Calculated properties

Compound  Symmetry  Case  Functional  Remark  Result  experiment
SnSiO4  I-4, #82  [100] axis strained by -3.6%, remaining dimensions unchanged  DFT-LDA  -  energy relative to the unstrained cell 2.901 meV/atom; uniaxial stress, positive in tension -1.608 GPa  -
CdGa4P4Se  R3m, #160  shear strain of +5.4% between the [1-100] and [11-20] directions  GGA-PBEsol  -  calculated smallest direct gap 0.996 eV  -
PtAg  Pm-3m, #221  -  GGA-PBEsol  -  density of states within about 0.2 eV of the Fermi level 1.199 states/eV per atom; mean Fermi velocity 3.204 10⁵ m/s  -
InAlO3  C2/m, #12  -  rVV10  -  shear modulus (Hill average) 52.02 GPa; Young's modulus (Hill average) 138.1 GPa; Poisson's ratio (Hill average) 0.328  -
TiMo  I4/mmm, #139  lattice parameters set to TiNb values  HISS  -  calculated band gap 0.0 eV  -
Ta3Mo  Cmmm, #65  -  DFT-LDA  -  density of states within about 0.2 eV of the Fermi level 1.037 states/eV per atom  -
PbSnSSe  P2_1/m, #11  -  GGA-PBEsol  -  volume 26 Å³ per atom  -
InGa2SbAs2  Imm2, #44  -  r²SCAN+D3(BJ)  doubtful: it includes the strain energy of another functional's geometry  formation energy -0.3 eV per atom  -
wurtzite beryllium telluride  P6_3mc, #186  +1.5% equibiaxial strain in (11-20), other strain components zero  r²SCAN  -  calculated smallest direct gap 3.130 eV  unstrained BeTe (zinc blende, F-43m): smallest direct gap 4.1 eV (300 K, optical reflection)
TaNbCo10  C2/m  -  SevenNet-l3i5 (machine-learned potential)  -  shear modulus (Hill average) 66.59 GPa; Young's modulus (Hill average) 179.4 GPa; highest zone-centre vibration of the computed cell 261.6 cm⁻¹; energy of mixing from TaCo5 and NbCo5 in the Cmmm structure 0.178 meV/atom; Poisson's ratio (Hill average) 0.347; longitudinal speed of sound in a polycrystal 5.292 km/s  -
MgAcGeBr  R-3m, #166  at p = 1.5 GPa  MACE-MPA-0+D3(BJ) (machine-learned potential)  without LO-TO splitting  highest zone-center phonon frequency 268 cm⁻¹  -
AgCu2Ga  P4/mmm, #123  -  MACE-MPA-0 (machine-learned potential)  -  elastic constant C44 62.21 GPa; Poisson's ratio (Hill average) 0.398; longitudinal speed of sound in a polycrystal 4.023 km/s; transverse speed of sound in a polycrystal 1.656 km/s; elastic Debye temperature 230.0 K  -
NbVPt8  Cmmm, #65  -  r²SCAN  -  density 18.58 g/cm³; mean distance to the nearest neighbour 2.736 Å; lattice constant a 3.893 Å; lattice constant b 20.12 Å; lattice constant c 3.890 Å; mean distance from the Pt site to its 12 nearest neighbours 2.796 Å  -
In6PSb5  C222, #21  at p = 2 GPa  r²SCANh  -  calculated band gap 0.7 eV  -
YMn2GeSi  I4mm, #107  -  vdW-DF  -  net magnetic moment 0.8 μB per atom  -
BaMgSbF  P4/nmm, #129  -  r²SCAN  -  density 4.811 g/cm³; mean distance to the nearest neighbour 2.777 Å; lattice constant a 4.606 Å; lattice constant c 9.839 Å; mean distance from the Sb site to its 4 nearest neighbours 2.878 Å  a = 4.573, c = 9.818 Å (LaOAgS-type (1111) tetragonal, 293 K, powder XRD)